Calculated properties

Task: estimate the r²SCAN result for HfWMo2N4 (P3m1).
Answer: cell length a 2.893 angstrom, c 11.52 angstrom, mass density 12.14 g/cc, average nearest-neighbor distance 2.191 angstrom, minimum first-shell distance around W 2.183 angstrom and longest W–neighbour distance in the first coordination sphere 2.193 angstrom

Task: estimate the PBE+D3(BJ) result for In<sub>2</sub>SeS (#6).
Answer: cell length a 6.851 angstrom, b lattice parameter 3.959 angstrom, c 16.53 angstrom, mass density 5.093 g/cc, average nearest-neighbor distance 2.583 angstrom and interaxial angle β in the conventional cell 97.66 deg

Task: estimate the PBEsol result for Ca<sub>3</sub>In<sub>2</sub>As<sub>4</sub> (#58) (+3% (010) biaxial strain).
Answer: cell length a 6.713 angstrom, b lattice parameter 15.74 angstrom, c 4.456 angstrom, mass density 4.583 g/cc, average nearest-neighbor distance 2.790 angstrom and minimum first-shell distance around As 2.673 angstrom
Experiment gives Ca3In2As4 (Pnnm) a = 6.595 Å (crystal structure determination, on the paper's own axes). Experiment gives unstrained Ca3In2As4 (orthorhombic) a density of 4.69 g/cm³ (calculated from X-ray cell).

Q: What does r²SCAN give for Nb<sub>3</sub>MoO<sub>6</sub> (#146)?
A: The cell length a is 4.882 angstrom, the c is 16.43 angstrom, the mass density is 6.911 g/cc and the average nearest-neighbor distance is 2.091 angstrom.

Task: estimate the PBE result for Ba<sub>2</sub>NbSnO<sub>6</sub> (#123) (external pressure of 10 GPa).
Answer: cell length a 4.082 angstrom, c 8.198 angstrom, mass density 7.077 g/cc, average nearest-neighbor distance 2.197 angstrom, minimum first-shell distance around Nb 1.996 angstrom and longest Nb–neighbour distance in the first coordination sphere 2.041 angstrom

Q: What does PBE give for Ni<sub>3</sub>GaSn (#166)?
A: The cell length a is 5.171 angstrom and the c is 18.65 angstrom.

Task: estimate the PBE result for Nd<sub>2</sub>Fe<sub>3</sub>MnSi<sub>4</sub> (#115).
Answer: cell length a 3.988 angstrom and c 10.04 angstrom

Q: What does rev-vdW-DF2 give for HfSnS<sub>2</sub>Se<sub>2</sub> (#156) (+1% (0001) biaxial strain)?
A: The cell length a is 3.751 angstrom, the c is 12.05 angstrom, the mass density is 5.872 g/cc, the average nearest-neighbor distance is 2.644 angstrom, the minimum first-shell distance around Se is 2.675 angstrom and the longest Se–neighbour distance in the first coordination sphere is 2.678 angstrom.

Q: What does PBE give for K<sub>3</sub>BrI<sub>2</sub> (#164)?
A: The cell length a is 4.948 angstrom, the c is 12.16 angstrom, the mass density is 2.904 g/cc and the average nearest-neighbor distance is 3.479 angstrom.

Q: What does rVV10 give for VReTe<sub>4</sub> (#187) (external pressure of 0.5 GPa)?
A: The cell length a is 3.670 angstrom, the c is 13.54 angstrom, the mass density is 7.859 g/cc and the average nearest-neighbor distance is 2.735 angstrom.

Q: What does PBEsol give for InAl3As4 (Amm2) (-1.5% biaxial strain in the (010) plane)?
A: The cell length a is 4.029 angstrom, the b lattice parameter is 8.264 angstrom, the c is 11.37 angstrom, the mass density is 4.345 g/cc, the average nearest-neighbor distance is 2.462 angstrom and the minimum first-shell distance around Al is 2.433 angstrom.

Q: What does PBEsol give for MnFe (P4/nmm) (+0.75% biaxial strain in the (001) plane)?
A: The cell length a is 2.786 angstrom, the c is 5.610 angstrom, the mass density is 8.446 g/cc, the average nearest-neighbor distance is 2.397 angstrom, the minimum first-shell distance around Fe is 2.412 angstrom and the longest Fe–neighbour distance in the first coordination sphere is 2.441 angstrom.